Simulation summary

formula; space group; case; observed; method; remark; result
ScPdCoGa; F-43m, cubic; -; -; HSE06 hybrid DFT; not the ground state; softest optical mode frequency at q = 0 (negative if unstable) 143.7 cm-1
Sn2S2SeTe; P3m1; -1% uniaxial strain along [1-100]; -; r2SCAN+D3(BJ); without LO-TO splitting; highest phonon wavenumber at q = 0 (without LO–TO splitting) 318 cm-1
Hf2Ta2CN3; P3m1; on the lattice of Hf2Zr2CN3; -; r2SCAN+SOC; -; DOS within ~0.2 eV of EF 0.352 states/eV per atom
KTlSeS; Ima2, orthorhombic; uniaxially strained by +1.5% along [010]; -; DFT (PBEsol); -; atomic volume 27.3 Å3/atom
wurtz-stannite AgCd2GaSe4; Pmn21; -; -; MACE-MPA-0 (machine-learned potential); -; formation energy per atom -0.56 eV atom⁻¹
ReRh2; Cmcm; -; -; SevenNet-0 (machine-learned potential); without LO-TO splitting; highest phonon wavenumber at q = 0 (without LO–TO splitting) 192 cm-1
NaCd2GaSeS3; Cm, monoclinic; -; -; PET-MAD-S 1.6 (machine-learned potential); -; formation energy per atom -0.96 eV atom⁻¹
Sb2S2Se; R-3m; -; -; PET-OMat-S+D3(BJ) (machine-learned potential); -; formation energy per atom -0.30 eV atom⁻¹
W4Nb3; R3m, rhombohedral; -; -; HSE06 hybrid DFT; -; formation energy per atom -0.06 eV atom⁻¹
iron monosilicide (FeSi); R-3m, rhombohedral; -; -; PBEsol+DMFT; -; "largest paramagnetic-state d-shell local moment at long times 0.114 μB; instantaneous d-shell moment (maximum over sites) 1.552 μB; ratio of the quasiparticle effective mass to the band mass 1.291"
lithium peroxide (LiO); C2/m, monoclinic; at 1.5 GPa; LiO (P63/mmc) at ambient pressure: highest zone-centre phonon 790 cm⁻¹ (powder, Raman); DFT (PBEsol); without LO-TO splitting; highest phonon wavenumber at q = 0 (without LO–TO splitting) 888 cm-1
WTi2ZrC4; R3m; -; -; DFT (PBEsol); -; atomic volume 10.6 Å3/atom
Ti2Rh; I4/mmm; -3.6% biaxial strain in the (001) plane; -; r2SCAN meta-GGA; -; atomic volume 14.7 Å3/atom
monoclinic hafnium oxide; -; shear strain of +1.5% between the [100] and [010] directions; unstrained HfO2 (P21/c): highest zone-centre phonon 773 cm⁻¹ (Raman scattering); DFT (PBEsol); without LO-TO splitting; highest phonon wavenumber at q = 0 (without LO–TO splitting) 758 cm-1
InB3N4; Cm, monoclinic; -; -; DD-RSH-CAM; -; computed band gap Eg 2.12 eV
Zr3S2Se4; P-3m1, trigonal; -2% isotropic strain within the (0001) plane; -; SCAN+rVV10; -; atomic volume 24.1 Å3/atom